Calculated properties

r²SCAN gives Hg2Be3Se3Te2 (Cm) (-1% uniaxial strain along [010]) an electron effective mass of 0.15 m_0.
r²SCAN predicts that hexagonal LiO (P63/mmc) (-4.5% biaxial strain in the (10-10) plane) has an electron effective mass of 1.02 m_0.
GGA-PBEsol gives trigonal La6TiNbBi10 (P-31m) (+0.5% biaxial strain in the (0001) plane) an electronic DOS in a window of about ±0.4 eV centered on the Fermi energy of 0.580 states/eV per atom and a direction-averaged in-plane stress σip (positive for tension) of 0.469 GPa.
SevenNet-0 (machine-learned potential) predicts that triclinic Ag2Al2STe3 (P1) has a volume of 28.9 Å3/atom.
N12 predicts that trigonal Co3CuInBi (P3m1) has an E_form of 0.14 eV/atom.
GGA-PBEsol predicts that Ge2Sn2STe3 (P4/mmm) has a VRH shear modulus G of 29.16 GPa, a Young's modulus E in the Hill approximation of 74.14 GPa, a single-crystal elastic constant C11 of 95.38 GPa, a single-crystal elastic constant C12 of 60.82 GPa, a single-crystal elastic constant C13 of 6.92 GPa and a single-crystal elastic constant C33 of 146.6 GPa.
mBEEF predicts that tetragonal CeScSi (I4/mmm) (remark: doubtful: the cell isn't fully relaxed) has an E_form of -0.62 eV/atom.
HSE gives orthorhombic Ce3Pt4Ge2Si2 (Immm) (remark: doubtful: it includes the strain energy of another functional's geometry) an E_form of -1.40 eV/atom.
optB88-vdW predicts that beta-cristobalite SiO2 (I-42d) (-2.4% biaxial strain in the (100) plane) has an electron effective mass of 0.55 m_0. Measurements on SiO2 (amorphous) find an electron mass of 0.5 m_e (film, tunnelling effective mass, thermally grown thin oxide, Fowler-Nordheim tunnelling).
r²SCAN predicts that orthorhombic La2O3 (Pnma) (+1% biaxial strain in the (100) plane) has an electron effective mass of 0.83 m_0.
GGA-PBEsol gives orthorhombic In5PAs3Sb (Imm2) a VRH shear modulus G of 25.44 GPa, a Young's modulus E in the Hill approximation of 66.02 GPa, a VRH Poisson's ratio of 0.297, an estimated Vickers hardness (empirical correlation) of 3.842 GPa, a longitudinal wave speed cL in a polycrystal of 4.012 km/s and a transverse acoustic velocity vT in polycrystalline form of 2.154 km/s.
GGA-PBEsol gives orthorhombic CaLaAlSn (Amm2) a minimum optical phonon frequency ω_min at the Γ point (imaginary modes negative) of 106.2 1/cm.
rVV10 gives triclinic C12H12N2Te2 (P-1) (at 6 GPa) (remark: doubtful: the cell isn't fully relaxed) a minimum optical phonon frequency ω_min at the Γ point (imaginary modes negative) of 54.44 1/cm.
r²SCAN gives a sheet of WSSe a calculated energy gap of 1.80 eV.
EAM (force field) gives tetragonal Pt5Au (P4/mmm) a bulk modulus B0 of 236 GPa.
HSE gives orthorhombic In2STe2 (Imm2) a calculated direct band gap of 1.900 eV.
PBEsol+DMFT predicts that orthorhombic Ti2Fe7 (Fmmm) has a max. long-lived d moment (PM state) of 1.079 Bohr magnetons, a largest instantaneous d-shell moment m_inst of 2.058 Bohr magnetons and an effective mass enhancement of 2.251.
PET-OMat-S (machine-learned potential) gives monoclinic PtPdCo6Si4 (Pm) a volume of 11.7 Å3/atom.
PET-OMat-S (machine-learned potential) gives Zr3Ti2VNi2 (C2) a VRH shear modulus G of 34.20 GPa, a Young's modulus E in the Hill approximation of 93.16 GPa, a VRH Poisson's ratio of 0.362, a longitudinal wave speed cL in a polycrystal of 4.895 km/s, a transverse acoustic velocity vT in polycrystalline form of 2.276 km/s and an elastic-constant Debye temperature TD of 297.3 K.
mTASK gives vacancy-ordered double perovskite Rb2SeBr6 (at 8 GPa) a calculated energy gap of 1.95 eV.
LDA gives W2Co2NiRh (C2) (+1.6% biaxial strain in the (001) plane) an electronic DOS in a window of about ±0.2 eV centered on the Fermi energy of 1.075 states/eV per atom.
rev-vdW-DF2 gives trigonal SnPt4S3Se7 (P3m1) a volume of 20.9 Å3/atom.
evGW@r2SCAN gives α-N (Pa-3) (started as P213) a calculated direct band gap of 15.27 eV. Experiment gives N2 (Pa-3) an optical gap of 8.5 eV (film, 6 K, VUV absorption).
PET-OMat-S (machine-learned potential) gives monoclinic CoPSe (P21/c) a minimum optical phonon frequency ω_min at the Γ point (imaginary modes negative) of 127.0 1/cm.